L10 PtNi, (110) surface, d_slab = 7.7 Å | DFT-PBE | surface energy 2.0 J/m²
dirhodium phosphide [Fm3̄m] | DFT-PBEsol | lattice constant a 5.483 Å | density 9.541 g/cm³ | mean distance to the nearest neighbour 2.374 Å | shortest distance between two atoms 2.374 Å; vs observed: a = 5.51 Å (fluorite type), density = 9.13 g/cm³ (cubic)
Al2O3, (100) film, about 12 Å thick | HSE06@PBE | computed smallest direct gap 6.361 eV
SrAuSi3 [I4mm], under +0.75% of biaxial strain in the (001) plane (on the ordered crystal's own axes) | WC | density of states within about 0.4 eV of the Fermi level 0.258 states/eV per atom
Pb2ZrTiO6 [Amm2], (010) surface, 4.0 Å film | DFT (LDA) | electron affinity 4.1 eV
rock-salt scandium(III) nitride [Fm3̄m] | PET-MAD-S 1.6+D3(BJ) (machine-learned potential) | volume 11 Å³ per atom; vs observed: volume = 11.46 Å³/atom (diffraction)
B3 aluminum monophosphide | GW (G0W0@PBE) | computed band gap 2.2 eV; vs observed: band gap = 2.45 eV (zincblende, 298 K, indirect)
ordered Sn₀.₅Ge₀.₅Se [Pmc2₁], 2D sheet, 2-layer-thick film | rev-vdW-DF2 | cleavage energy 0.5 J/m²
Cr2Cl3Br3, sheet | DFT-PBE (remark: doubtful) | ionization energy 6.3 eV
CoNiSi₄ (cobalt nickel silicide) [R3̄m] | MACE-MPA-0 (machine-learned potential) | formation energy -0.4 eV per atom
cadmium(II) selenide [Fm3̄m] | MACE-MPA-0 (machine-learned potential) | bulk modulus 57 GPa; vs observed: bulk modulus = 74 GPa (6-coordinate, high-pressure phase)
ordered Cd₀.₅Mg₀.₅Se₀.₃₇₅Te₀.₆₂₅ [Pm] | PET-OMat-S (machine-learned potential) | bulk modulus 38 GPa
Sn₂ZrS₄Se₂ [P3m1] | PBE+D3(BJ) | lattice constant a 3.706 Å | lattice constant c 17.59 Å
KMgP (potassium magnesium phosphide) [Cmme], neutral H interstitial, -4.5% biaxial strain in the (110) plane of the ordered structure, 24-atom supercell | HSE06@PBE | computed gap between filled and empty levels 0.790 eV | largest spin moment on one atom 0.079 μB
HfNb₃N₄ (hafnium niobium nitride) [P6̄m2], neutral N-site vacancy (next to 6 Nb), 32-atom cell, chemical potentials of the pure elements | MACE-MPA-0 (machine-learned potential) | formation energy 1.9 eV
IrCu2Al3 [Cmmm] | DFT-PBEsol | density of states within about 0.2 eV of the Fermi level 0.242 states/eV per atom | shear modulus (Hill average) 66.64 GPa | Young's modulus (Hill average) 176.6 GPa | Poisson's ratio (Hill average) 0.325 | longitudinal speed of sound in a polycrystal 5.504 km/s | transverse speed of sound in a polycrystal 2.804 km/s